DFT results

* NbIrCoNi (space group Pmmm): GGA-PBE D(E) averaged from about 0.2 eV below to about 0.2 eV above EF 0.647 states/eV per atom, average Fermi velocity 2.857 10⁵ m/s, degree of spin polarisation around EF -45.85 %, largest atomic spin magnetic moment 0.533 μ_B
* GaIn3O6 (space group Pm): optB88-vdW (remark: doubtful) hole effective mass mh* harmonically averaged over directions 2.034 m_e
* rock-salt LiCl (space group Fm3̄m), +1.6% biaxial strain in the (110) plane: GGA-PBEsol (remark: without LO-TO splitting) highest-frequency Γ mode without LO–TO splitting 203 1/cm; vs measured: LiCl (Fm-3m): highest zone-centre phonon 201 cm⁻¹ (film, far-infrared transmission)
* Ni₃Pd (space group Pmmn): SevenNet-l3i5 (machine-learned potential) (remark: without LO-TO splitting) highest-frequency Γ mode without LO–TO splitting 262 1/cm